Calculated properties

crystal & symmetry & system & theory & remark & result & experiment \\
\hline
ScAl$_{2}$N$_{3}$ & P3m1 & biaxial ε$_{∥}$ = -1%, (0001) plane & PBEsol & - & lowest zone-center optical phonon frequency (negative if imaginary) 111.2 cm^-1; direction-averaged optical dielectric constant 5.635 & - \\
WGeC$_{2}$ & P3m1 & - & SCAN & - & density of states within about 0.2 eV of the Fermi energy 0.225 states/eV per atom; average Fermi velocity 5.488 10⁵ m/s & - \\
Cd2FeClBr5 & P3m1 & -2.25% biaxial strain in the (0001) plane, other dimensions held & rVV10 & - & density of states within about 0.2 eV of the Fermi energy 0.363 states/eV per atom; spin polarisation in the vicinity of the Fermi level -100 %; largest on-site spin moment 3.474 Bohr magnetons; strain-induced change in total energy 6.757 meV/atom; ⟨σ$_{∥}$⟩ (tension positive) -1.886 GPa & - \\
In$_{2}$GaAlP$_{4}$ & I$\bar{4}$ & biaxial ε$_{∥}$ = -1%, (100) plane & PBEsol & - & cell volume per atom 22 Å³/atom & - \\
ScCuMn$_{2}$S$_{4}$ & P4/mmm & 4 GPa & PBE & - & unit-cell edge length a 4.334 Å; lattice parameter c 6.555 Å; volumetric mass density 4.675 g cm⁻³; mean distance to the closest neighbouring atom 2.320 Å; shortest Sc nearest-neighbour distance 2.734 Å; distance from Sc to its farthest first-shell neighbor 2.734 Å & - \\
ZrMoCN & P-3m1 & +3% biaxial strain in the (0001) plane & r2SCAN & - & calculated band gap 0.0 eV & - \\
NiFe$_{5}$Pt$_{2}$ & Cmmm & - & WC & doubtful: it includes the strain energy of another functional's geometry & ΔH$_{f}$ -0.1 eV/atom & - \\
ScAlN2 & Pm & - & PET-OMat-S (machine-learned potential) & - & ΔH$_{f}$ -1.5 eV/atom & - \\
HfTi$_{2}$V$_{2}$N$_{5}$ & R3m & (0001) biaxial strain, ε$_{∥}$ = +1.6%, ε$_{⊥}$ = 0 & GFN1-xTB (tight binding) & doubtful: it relaxed to a cell whose proportions differ from the given one's by over 8% & strain-induced change in total energy 8.169 meV/atom; ⟨σ$_{∥}$⟩ (tension positive) 8.284 GPa & - \\
Ba$_{3}$Si$_{6}$N$_{2}$O$_{12}$ & P$\bar{3}$ & [1$\bar{1}$00] axis strained uniaxially by -1% & r2SCAN & - & mean transverse strain ε$_{trans}$ 0.289 % & - \\
α-CsSnI$_{3}$ & Pm$\bar{3}$m & [001] axis strained uniaxially by +1.6% & GW (G0W0@PBE) & - & calculated band gap 0.8 eV & - \\
CdCr$_{2}$S$_{4}$ thiospinel & - & antiferromagnetic order between adjacent (001) planes & PBE & doubtful: it includes the strain energy of another functional's geometry & total energy with respect to the ferromagnetically initialized calculation 55.30 meV per Cr atom & - \\
TiS$_{2}$ & P$\bar{3}$m1 & (0001) biaxial strain, ε$_{∥}$ = +2.4%, ε$_{⊥}$ = 0 & PBE+D3(BJ) & - & strain-induced change in total energy 9.787 meV/atom; ⟨σ$_{∥}$⟩ (tension positive) 3.815 GPa & - \\
Al$_{5}$P$_{2}$As$_{3}$ & I$\bar{4}$m2 & - & HSE06 & - & calculated E$_{g}$ (direct) 2.288 eV & - \\
ZrGe$_{2}$S$_{2}$O$_{4}$ & P1 & - & SevenNet-l3i5 (machine-learned potential) & without LO-TO splitting & maximum zone-center phonon frequency (no LO-TO splitting) 788 cm^-1 & - \\
tetragonal PbTiO$_{3}$ & - & [001] axis strained uniaxially by +1.6% & SCAN & doubtful: it relaxed to a cell whose proportions differ from the given one's by over 8% & cell volume per atom 13 Å³/atom & unstrained PbTiO3 (P4mm): volume 12.62 Å³/atom (298 K, diffraction) \\
WSnSi & Cm & - & LDA & - & ΔH$_{f}$ 0.1 eV/atom & - \\
Ni$_{2}$Cu$_{5}$ & R$\bar{3}$m & biaxial ε$_{∥}$ = +2.4%, (0001) plane & PBEsol & - & density of states within about 0.2 eV of the Fermi energy 0.552 states/eV per atom & - \\
tetragonal BaO$_{2}$ & I4/mmm & - & PBE & - & cell volume per atom 17 Å³/atom & volume 16.33 Å³/atom (diffraction) \\
SiGe & R3m & - & PET-OMat-S (machine-learned potential) & - & cell volume per atom 22 Å³/atom & - \\
Mg$_{3}$F$_{2}$Br$_{4}$ & I4/mmm & biaxial ε$_{∥}$ = +2.4%, (001) plane & PBEsol & - & unit-cell edge length a 7.909 Å; lattice parameter c 7.540 Å; volumetric mass density 3.032 g cm⁻³; mean distance to the closest neighbouring atom 2.259 Å; shortest F nearest-neighbour distance 1.885 Å; distance from F to its farthest first-shell neighbor 1.885 Å & - \\
AlB5N4P2 & Amm2 & - & r2SCAN+D3(BJ) & - & unit-cell edge length a 5.900 Å; b lattice parameter 2.781 Å; lattice parameter c 17.37 Å; volumetric mass density 2.320 g cm⁻³; mean distance to the closest neighbouring atom 1.560 Å & - \\
Cd$_{4}$HgSe$_{5}$ & I$\bar{4}$m2 & biaxial ε$_{∥}$ = +3%, (100) plane & Stillinger-Weber (force field) & - & strain-induced change in total energy 15.65 meV/atom; ⟨σ$_{∥}$⟩ (tension positive) 2.930 GPa & - \\
RuO2 & P42/mnm & +2.4% biaxial strain in the (001) plane & PBEsol & - & cell volume per atom 11 Å³/atom & unstrained RuO2 (P42/mnm): volume 10.45 Å³/atom (diffraction) \\
Se & Pm$\bar{3}$m & - & r2SCAN+D3(BJ) & - & density of states within about 0.2 eV of the Fermi energy 0.460 states/eV per atom; average Fermi velocity 16.79 10⁵ m/s; energy difference ΔE with respect to the P3221 phase 211.8 meV/atom & - \\
Hf$_{3}$CN$_{2}$ & P6$_{3}$22 & biaxial ε$_{∥}$ = +0.8%, (0001) plane & r2SCAN & - & density of states within about 0.4 eV of the Fermi energy 0.254 states/eV per atom; strain-induced change in total energy 2.988 meV/atom; ⟨σ$_{∥}$⟩ (tension positive) 5.221 GPa & - \\
rutile SnO$_{2}$ & P4$_{2}$/mnm & (001) biaxial strain, ε$_{∥}$ = +2%, ε$_{⊥}$ = 0 & HSE06@PBE & - & calculated band gap 2.0 eV & unstrained SnO2 (P42/mnm): band gap 3.5 eV (approximate) \\
SiO$_{2}$ & C222$_{1}$ & - & LDA & - & calculated band gap 5.5 eV & SiO2 (quartz, P3121): band gap 9.0 eV (approximate) \\
CsTlSnF6 & P3m1 & - & PBE & - & cell volume per atom 21 Å³/atom & - \\
YAlO$_{3}$ & R32 & 8 GPa & PBEsol & - & low-frequency dielectric constant 17 & YAlO3 (Pnma) at ambient pressure: static permittivity 16 (298 K) \\
NaInI$_{4}$ & P3m1 & - & r2SCAN+D4 & - & density of states within about 0.2 eV of the Fermi energy 0.624 states/eV per atom & - \\
ZrTi$_{6}$N$_{7}$ & R$\bar{3}$m & - & GFN1-xTB (tight binding) & - & cell volume per atom 9 Å³/atom & - \\